Simulation summary

Formula, Symmetry, Method, Remark, Result, expt.
Sr3Y2O6, I4/mmm, HSE06, -, calculated lowest direct bandgap 4.39 eV, -
RbNaPbO₃, "C2/c, No. 15", HSEsol, -, calculated lowest direct bandgap 2.78 eV; calculated density 6.00 g/cm^3; energy above the convex hull of competing phases 30 meV/atom, -
Mg2CoH5, I4mm, HSE06, -, calculated lowest direct bandgap 2.66 eV, -
AgCu₂PS₄, "Pmn2₁, No. 31", HSE06, -, calculated lowest direct bandgap 2.60 eV; calculated fundamental gap including spin–orbit effects 2.42 eV, -
Dy3CrS6, Pnnm, r2SCAN, 4f levels left out, calculated lowest direct bandgap 0.74 eV; calculated fundamental gap including spin–orbit effects 0.69 eV, -
C₆H₁₂PN₃, "R3m, No. 160", HSE06, -, calculated lowest direct bandgap 5.23 eV, -
Mn₂V₃O₈, "C2/m, No. 12", HSE06, -, calculated lowest direct bandgap 2.04 eV, -
Rb₃BP₂, "C2/c, No. 15", HSE06, -, calculated lowest direct bandgap 2.57 eV, -
Ba₂SiSe₃S, "P2₁, No. 4", HSE06, -, calculated lowest direct bandgap 3.59 eV, -
BaZrTe3, Pnma, HSE06, -, calculated lowest direct bandgap 0.34 eV; calculated fundamental gap including spin–orbit effects 0.20 eV, -
MgAlBO4, Pnma, HSE06, -, calculated lowest direct bandgap 8.44 eV, -
BaZnOSe, Cmcm, r2SCANh, -, calculated lowest direct bandgap 3.06 eV; calculated density 5.92 g/cm^3; energy above the convex hull of competing phases 35 meV/atom, -
La₃FeO₆, "Cmc2₁, No. 36", HSE06, -, calculated lowest direct bandgap 4.78 eV; calculated density 5.98 g/cm^3; energy above the convex hull of competing phases -5 meV/atom, -
SrCd₂P₂, "P3̄m1, No. 164", HSE06, -, calculated lowest direct bandgap 1.48 eV; calculated fundamental gap including spin–orbit effects 1.46 eV, "band gap = 1.29 eV (a direct gap, at 298 K, by photoluminescence, on a powder)"
LaAgNb₂O₇, "P4/mmm, No. 123", HSE06, -, calculated lowest direct bandgap 3.33 eV, -
AgIBr₄, "C2/c, No. 15", HSE06, -, calculated lowest direct bandgap 2.90 eV; calculated density 3.80 g/cm^3; energy above the convex hull of competing phases 10 meV/atom, -
Li₂SiO₃, "Cmc2₁, No. 36", HSE06, -, calculated lowest direct bandgap 7.56 eV, -
K2AgAs, Cmcm, HSE06, -, calculated lowest direct bandgap 1.88 eV; calculated density 3.55 g/cm^3; energy above the convex hull of competing phases -37 meV/atom, -
Zn₂GeSiN₄, "P2₁, No. 4", HSE06, -, calculated lowest direct bandgap 4.13 eV; calculated fundamental gap including spin–orbit effects 4.13 eV, -
Rb₂CoPd₂S₄, "Fmmm, No. 69", HSE06, -, calculated lowest direct bandgap 2.17 eV; calculated density 4.26 g/cm^3; energy above the convex hull of competing phases 59 meV/atom, -
As₂I₄, "P1̄, No. 2", HSE06, -, calculated lowest direct bandgap 2.35 eV, -
24R-SiC, R3m, HSE06, -, calculated lowest direct bandgap 3.80 eV, "SiC (cubic, F-43m): smallest direct gap = 6.0 eV (300 K)"
PbS, "Cmcm, No. 63", HSE06, -, calculated lowest direct bandgap 1.68 eV, "PbS (rocksalt, Fm-3m): smallest direct gap = 0.41 eV (300 K, direct)"
antifluorite Rb₂O, -, r2SCANh, -, calculated lowest direct bandgap 3.21 eV; calculated density 4.07 g/cm^3; energy above the convex hull of competing phases -128 meV/atom, "density = 4.05 g/cm³ (fluorite, X-ray)"
CsCu₂Br₃, "Cmcm, No. 63", HSE06, -, calculated lowest direct bandgap 3.09 eV; calculated fundamental gap including spin–orbit effects 3.06 eV, "optical gap = 3.89 eV (powder, photoluminescence excitation peak at room temperature)"
ScAl₃N₄, "Amm2, No. 38", HSE06, -, calculated lowest direct bandgap 4.37 eV, -
Ag₂MgGeS₄, "Pmn2₁, No. 31", HSE06, -, calculated lowest direct bandgap 2.24 eV; calculated fundamental gap including spin–orbit effects 2.23 eV, -
scheelite HfGeO₄, -, HSE06, -, calculated lowest direct bandgap 6.36 eV, -
Sr₂Pb₂CuFeO₆, "Pnc2, No. 30", r2SCAN+U, -, calculated lowest direct bandgap 2.16 eV, -
GaAlSb₂, "P4̄m2, No. 115", HSE06, -, calculated lowest direct bandgap 1.26 eV; calculated fundamental gap including spin–orbit effects 0.87 eV, -
Ge₂Te₃, "C2, No. 5", HSE06, -, calculated lowest direct bandgap 1.58 eV, -
chalcopyrite CdSiAs₂, -, r2SCAN, -, calculated lowest direct bandgap 1.09 eV, band gap = 1.55 eV